Simulation summary

Task: estimate the MACE-MPA-0 (machine-learned potential) result for BaCaNb2O6 (space group P4mm).
Answer: bulk modulus 147 GPa

Task: estimate the GW (G0W0 from PBE) result for h-BN.
Answer: theoretical smallest direct gap 5.233 eV
Experimentally, BN (hexagonal (h-BN), P63/mmc) has a smallest direct gap of 6.45 eV (film, doped, 300 K, photocurrent excitation spectroscopy).

Q: What does MACE-MPA-0 (machine-learned potential) give for trigonal Ge5Si (space group P3m1) (+0.75% biaxial strain parallel to (11-20)) (remark: without LO-TO splitting)?
A: The top optical phonon is 338 cm⁻¹.

Q: What does r²SCAN give for WTeO6 (space group P4/mmm) (at 15 GPa)?
A: The lattice constant a is 3.708 Å, the lattice constant c is 7.399 Å, the density is 6.652 g/cm³, the mean distance to the nearest neighbour is 1.850 Å, the shortest distance from O to its first shell of neighbours is 1.843 Å and the longest distance from O to its first shell of neighbours is 1.857 Å.

Task: estimate the HSE06@PBE result for tetragonal MgSnO2 (space group P4mm) (pressurized to 2 GPa).
Answer: theoretical band gap 1.9 eV

Task: estimate the PBE+D3(BJ) result for trigonal MgCdSTe (space group P3m1) (+3% biaxial strain parallel to (0001)).
Answer: lowest optical phonon at the zone centre (negative if imaginary) 37.20 cm⁻¹

Q: What does GGA-PBE give for orthorhombic ZrWPBr (space group Pmm2)?
A: The density is 6.450 g/cm³, the mean distance to the nearest neighbour is 2.613 Å, the lattice constant a is 3.386 Å, the lattice constant b is 3.529 Å, the lattice constant c is 8.315 Å and the mean distance from the W site to its 4 nearest neighbours is 2.470 Å.

Q: What does LAK give for monoclinic Y6ScGaN8 (space group P2/m)?
A: The theoretical smallest direct gap is 0.934 eV.

Q: What does HSE give for trigonal In2PAs (space group P3m1)?
A: The theoretical smallest direct gap is 0.990 eV.

Q: What does PET-OMAD-S (machine-learned potential) give for Ca5Bi3 (space group P63/mcm)?
A: The lowest optical phonon at the zone centre (negative if imaginary) is 45.41 cm⁻¹.

Q: What does PBE+D3(BJ) give for rhombohedral AsSbSeTe2 (space group R3m)?
A: The density is 6.413 g/cm³, the mean distance to the nearest neighbour is 2.886 Å, the lattice constant a is 4.069 Å, the lattice constant c is 28.76 Å and the mean distance from the As site to its 6 nearest neighbours is 2.840 Å.

Task: estimate the SevenNet-0 (machine-learned potential) result for Nb2AsP (space group Imm2).
Answer: volume 17 Å³ per atom

Q: What does r²SCAN give for orthorhombic Ag3Sb (space group Pmm2)?
A: The lattice constant a is 3.189 Å, the lattice constant b is 4.712 Å, the lattice constant c is 5.239 Å, the density is 9.393 g/cm³, the mean distance to the nearest neighbour is 2.922 Å and the shortest distance from Ag to its first shell of neighbours is 2.898 Å.
Experiment gives it a = 3.008, b = 4.828, c = 5.214 Å (on the paper's own axes) and a density of 9.712 g/cm³ (dyscrasite, measured on natural mineral).

Task: estimate the GGA-PBEsol result for an isolated sheet of ReSTe (remark: doubtful).
Answer: work function 3.9 eV

Task: estimate the r²SCAN result for orthorhombic Ba3ZrSn2O9 (space group Cmmm) (in the Ba3ZrTi2O9 lattice) (remark: doubtful).
Answer: hole mass (harmonic mean over directions) 1.404 m_e

Q: What does GGA-PBE give for trigonal Nb4CN3 (space group P-3m1) (-2.4% biaxial strain parallel to (11-20))?
A: The volume is 11 Å³ per atom.

Q: What does PET-OMAD-S (machine-learned potential) give for Sn5Bi3 (space group R3m)?
A: The volume is 30 Å³ per atom.

Task: estimate the GGA-PBE result for cubic Hf4C3N (space group Pm-3m).
Answer: volume 12 Å³ per atom

Task: estimate the RPBE result for rhombohedral Li4CoCuIn2 (space group R3m).
Answer: net moment 0.0 μB per atom

Q: What does r²SCAN give for trigonal SnSiGe2 (space group P3m1) (P3m1 site ordering, fraction of unlike pairs = 25%) (remark: doubtful: it includes the strain energy of another functional's geometry)?
A: The energy relative to the P31m order is 1.837 meV/atom.

Q: What does PET-OMAD-S+D3(BJ) (machine-learned potential) give for rhombohedral ScInN2 (space group R-3m) (+3% biaxial strain parallel to (10-10))?
A: The lowest optical phonon at the zone centre (negative if imaginary) is 112.2 cm⁻¹.

Q: What does rev-vdW-DF2 give for CsRbNaScF6 (space group P42/mmc) (remark: doubtful)?
A: The hole mass (harmonic mean over directions) is 7.204 m_e and the highest zone-centre vibration of the computed cell is 498.2 cm⁻¹.

Q: What does SCAN give for α-NaOH (space group Cmcm)?
A: The mean electron mass is 0.50 electron masses.

Task: estimate the GGA-PBEsol result for Ti4Al2CN (space group P-3m1).
Answer: lattice constant a 3.005 Å, lattice constant c 13.56 Å, density 4.251 g/cm³, mean distance to the nearest neighbour 2.264 Å, shortest distance from C to its first shell of neighbours 2.082 Å and longest distance from C to its first shell of neighbours 2.082 Å
When Ti2AlC0.5N0.5 (alloy, 211 MAX phase, P63/mmc) is measured, the density is 4.2 g/cm³.

Q: What does GGA-PBEsol give for trigonal Hf3Mo2CrN6 (space group P3m1) (uniaxial strain ∥ [11-20]: +2%) (remark: not the ground state)?
A: The mean transverse strain is -0.412 %.

Q: What does GGA-PBEsol give for tetragonal Ge2ZrHfO6 (space group P4/mmm)?
A: The theoretical band gap is 1.3 eV.

Task: estimate the SevenNet-0 (machine-learned potential) result for monoclinic SnSi5C6 (space group C2) (+1.6% biaxial strain parallel to (100)).
Answer: volume 12 Å³ per atom

Task: estimate the SevenNet-l3i5 (machine-learned potential) result for In2GeSiO7 (space group Cm) (+2.4% biaxial strain in the (010) plane).
Answer: volume 13 Å³ per atom

Q: What does PBEsol+U give for cubic perovskite KNiF3 (space group Pm-3m) (+1.5% biaxial strain parallel to (001)) (remark: not the ground state)?
A: The largest spin moment on one atom is 1.802 μB, the energy relative to the unstrained cell is 3.508 meV/atom and the mean in-plane stress, positive in tension is 2.769 GPa.
As measured, unstrained KNiF3 (perovskite, Pm-3m) has an ordered moment of 1.9 μB (for Ni, neutron diffraction).

Q: What does r²SCAN+rVV10 give for orthorhombic MnFe3Pt2Co2 (space group Pmmm)?
A: The volume is 13 Å³ per atom.

Q: What does GGA-PBE give for orthorhombic FeCoB (space group Pbcm)?
A: The lattice constant a is 5.026 Å, the lattice constant b is 5.031 Å, the lattice constant c is 4.204 Å, the density is 7.846 g/cm³, the mean distance to the nearest neighbour is 2.132 Å and the shortest distance from B to its first shell of neighbours is 2.102 Å.

Q: What does PET-OMat-S+D3(BJ) (machine-learned potential) give for monoclinic SbSeS (space group C2/m)?
A: The energy of formation is -0.3 eV per atom.